Computed values

| Formula | Space group | System | expt. | Theory | Result |
|---|---|---|---|---|---|
| CoKCs₂H₆ | Fm3̄m, no. 225 | - | - | DFT-r2SCAN | density 3.786 g/cm³; avg. NN distance r_NN 2.001 angstrom; a-axis lattice constant 8.658 angstrom; average of the 6 shortest interatomic distances from the Co site 1.575 angstrom |
| VNi₂AgS₄ | P4̄2m, no. 111 | +1.2% uniaxial strain along [110] | - | DFT-r2SCAN | wavenumber of the lowest-lying optical phonon at the Brillouin zone centre (negative if imaginary) 57.21 cm-1 |
| rock-salt SnTe | Fm-3m | - | band gap 0.18 eV (rock salt) | HISS | calculated band gap 0.36 eV |
| BiZn₄Ba₂P₃ | C222, no. 21 | - | - | DFT-HSE06 | ΔH_f -0.44 eV per atom |
| MoHfCN | P31m, no. 157 | - | - | PET-OMAD-S (machine-learned potential) | cell volume per atom 11.7 Å^3/atom |
| Hg₃SSe₂ | P31m, no. 157 | - | - | DFT-PBEsol | bulk modulus K 54 GPa |
| Co₂YSiAs | I4mm, no. 107 | - | - | DFT-r2SCAN | wavenumber of the lowest-lying optical phonon at the Brillouin zone centre (negative if imaginary) 157.0 cm-1 |
| ordered Rb₀.₂₅K₀.₇₅NaS | I4mm, no. 107 | - | - | MS0 | calculated band gap 3.38 eV |
| PdPtZr₂Ge₂ | P6̄m2, no. 187 | - | - | mBEEF | calculated band gap 0.00 eV |
| InCs₃Cl₆ | R3̄, no. 148 | - | - | BLYP | relative permittivity ε_r (electronic contribution, averaged over directions) 2.487; direction-averaged n(0) 1.577; double refraction (n_e − n_o) 0.006 |
| CdY2PbO6 | R3 | - | - | r²SCAN+rVV10 | ΔH_f -2.52 eV per atom |
| ZnIn₂SiN₄ | Pm, no. 6 | - | - | DFT-PBEsol | cell volume per atom 13.0 Å^3/atom |
| Al₂GaN₃ | Imm2, no. 44 | - | Al2GaN3 (alloy, P63mc): band gap 4.87 eV (film, optical transmittance and reflectance) | HSEsol | calculated lowest direct bandgap 4.548 eV |
| Ga₃BN₃P | P3m1, no. 156 | - | - | DFT-PBEsol | wavenumber of the lowest-lying optical phonon at the Brillouin zone centre (negative if imaginary) 97.79 cm-1; mean phonon thermal conductivity κ_ph at a temperature of 300 K 129.7 W/(m·K); κ_L (⊥ c, 300 K) 148.1 W/(m·K); c-axis lattice thermal conductivity at 300 K 92.89 W/(m·K); lattice thermal conductivity (κ_xx + κ_yy + κ_zz)/3 at 300 K with one isotope per element 143.2 W/(m·K) |
| SnGeO3 | R3m | - | - | WC | electronic DOS in a window of about ±0.4 eV centered on the Fermi energy 0.195 states/eV per atom |
| AlRhTiMg | F4̄3m, no. 216 | - | - | DFT-PBEsol | average electron effective mass 1.33 m_0 |